r2SCAN meta-GGA gives rhombohedral Pb3CdS2Se2 (R3m) (shear strain of +2.4% between the [11-20] and [1-100] directions) a wavenumber of the lowest-lying optical phonon at the Brillouin zone centre (negative if imaginary) of 34.10 cm^-1. In the lab, ZnTe (P63mc) shows a volume of 27.59 Å³/atom (diffraction). r2SCAN meta-GGA gives wurtzite ZnTe (P6_3mc) a V/N of 28.6 Å³ per atom. r2SCAN meta-GGA predicts that monoclinic In3AlBi4 (Pm) (remark: without LO-TO splitting) has a highest optical phonon frequency at Γ of 267 cm^-1. PET-MAD-S 1.6 (machine-learned potential) predicts that triclinic Ag2CdGeS2TeSe (P1) has a transverse acoustic velocity v_T in polycrystalline form of 1.622 km/s and a Debye temperature (elastic) of 184.2 K. r2SCAN meta-GGA gives ZrTa2B (C2/m) a V/N of 17.0 Å³ per atom. SCAN+rVV10 gives MgZnSe2 (Pmn21) (remark: doubtful) a m_h* (harmonic average over directions) of 0.669 m_0. MACE-MPA-0 (machine-learned potential) gives tetragonal Cr4Ga (I4/m) a highest Γ-point phonon frequency of the simulation cell of 265.2 cm^-1. r²SCAN+D3(BJ) gives CdI2-type HfS2 (+1% biaxial strain parallel to (0001)) a lattice strain Δd/d_0 of the (0001) planes of -0.436 %. DFT (PBEsol) gives AlB3P2As2 (P3m1) (+1% biaxial strain in the (0001) plane) (remark: without LO-TO splitting) a highest optical phonon frequency at Γ of 728 cm^-1. WC gives tetragonal LaW2Al4 (I4/mmm) an enthalpy of formation of -0.21 eV per atom. HSE06 hybrid DFT gives trigonal Pb5ZnSe2Te4 (P3m1) an enthalpy of formation of -0.37 eV per atom. r2SCAN meta-GGA predicts that monoclinic Ir4In4AlB (C2/m) has a mean interatomic distance between boron and its 4 nearest neighbouring atoms of 2.099 Å and a mean interatomic distance between aluminum and its 4 nearest neighbouring atoms of 2.479 Å. HSE06 hybrid DFT predicts that tetragonal TaNbCo2Si2 (P-4m2) has a calculated band gap E_g of 1.71 eV. GLLB-SC gives ScBiS3 (R3c) (+1.6% uniaxial strain along [1-100]) a calculated band gap E_g of 3.08 eV. PET-MAD-S 1.6 (machine-learned potential) predicts that monoclinic CdZn3W4O16 (P2) (+2% biaxial strain parallel to (100)) has a V/N of 11.6 Å³ per atom. r²SCAN+rVV10 gives CuNiGe3O8 (Cm) (-2.25% biaxial strain in the (100) plane, other dimensions held) a net magnetic moment μ of 0.23 μ_B/atom.